Calculated properties

r2SCAN gives NbBAsO [P4/nmm] a formation energy from the elements of -0.30 eV atom⁻¹.
LDA gives lead sulfide [Amm2] (+1% biaxial strain in the (001) plane) a theoretical direct band gap of 0.647 eV. In experiments on unstrained PbS (rocksalt, Fm-3m), the smallest direct gap is 0.41 eV (300 K).
PBEsol gives Ca3GdNP2 [Immm] (remark: doubtful: the gap is so narrow that the bands may be crossed or inverted) a theoretical E_gap of 0.05 eV.
PBEsol gives boron subarsenide [R-3m] (+1.5% shear strain between [0001] and [11-20]) a static dielectric constant ε0 of 8.2.
WC gives Rb2PdPtO4 [C2] (C2 order) (remark: doubtful: it includes the strain energy of another functional's geometry) a ΔE vs. Amm2 order of 0.594 meV atom⁻¹.
PET-MAD-S 1.6 (machine-learned potential) predicts that calcium cyanamide [P63/mmc] has a bulk modulus B0 of 67 GPa.
r2SCAN predicts that Cu8Ge [I4/mmm] has an average volume per atom of 11.9 Å³ per atom.
PBEsol predicts that a 2D sheet of Ge2SeTe (+0.75% biaxial strain in its plane) (remark: without LO-TO splitting) has a highest optical phonon frequency at Γ of 227 cm-1.
PBEsol+DMFT gives wolframite nickel tungstate (remark: not the ground state) a theoretical E_gap of 3.18 eV. Experimentally, it has a band gap of 3.0 eV (monoclinic wolframite, powder, 300 K, optical absorption).
MACE-MPA-0 (machine-learned potential) gives MgAu4Sb2 [P42/mnm] a formation energy from the elements of -0.09 eV atom⁻¹.
optB88-vdW predicts that C8H4As2 [P21/c] has a mh* (harmonic average over directions) of 1.198 mₑ.
TM predicts that In2Ga3AlAs6 [C222] (+1.5% biaxial strain in the (001) plane) has an average volume per atom of 24.6 Å³ per atom.
SevenNet-0 (machine-learned potential) predicts that PbTl2Se2O8 [R-3m] has a G_VRH of 4.11 GPa, a polycrystalline Young's modulus (Hill) of 11.00 GPa, a C11 of 30.55 GPa, a C12 of 24.12 GPa, a C13 of 4.10 GPa and a C33 of 8.48 GPa.
r2SCAN predicts that Pt5ZnAl2 [Cmmm] has a density of 15.67 g/cm³, an average nearest-neighbour interatomic distance of 2.635 Å, an a of 7.357 Å, a b-axis length of 7.985 Å, a lattice parameter c of 3.948 Å and an average Pt-site bond length (12 nearest neighbors) of 2.747 Å.
r2SCAN gives Ca2AgBiTe4 [P2/m] a formation energy from the elements of -0.96 eV atom⁻¹.
r2SCAN predicts that Ba4Ir4Ga2SiGe [I4mm] has an average volume per atom of 26.9 Å³ per atom.
r²SCAN+rVV10 gives VRu5ZrN7 [R3m] a N(E) within ~0.4 eV of EF of 0.530 states/eV per atom, a degree of spin polarisation around EF of 9.64 % and a highest spin magnetic moment among all atomic sites of 1.192 μ_B.
OFR2 gives MnCo3Ga2 [P-3m1] (at 6 GPa) a N(E) within ~0.4 eV of EF of 0.596 states/eV per atom, a degree of spin polarisation around EF of 36.94 % and a highest spin magnetic moment among all atomic sites of 2.914 μ_B.
r2SCAN predicts that V2InN [P63/mmc] has a N(E) within ~0.2 eV of EF of 0.720 states/eV per atom.
r2SCAN gives Tl2Ag2SeS [I-4m2] an electron band mass of 0.19 mₑ.
PBEsol gives Au4Mg3 [Immm] an average volume per atom of 17.3 Å³ per atom.
vdW-DF2 gives Ba2LaRuO6 [R-3] (-1.6% uniaxial strain along [1-100]) a theoretical E_gap of 0.25 eV.
r2SCAN gives silicon ditelluride [Pa-3] a density of 5.985 g/cm³, an average nearest-neighbour interatomic distance of 2.790 Å, an a of 6.800 Å and an average Si-site bond length (6 nearest neighbors) of 2.790 Å. Measurements on SiTe2 (CdI2 type, P-3m1) find a density of 4.39 g/cm³ (pycnometry).
r2SCAN gives CsCoC4O4 [I-4] (-1% biaxial strain in the (001) plane) a theoretical E_gap of 4.03 eV.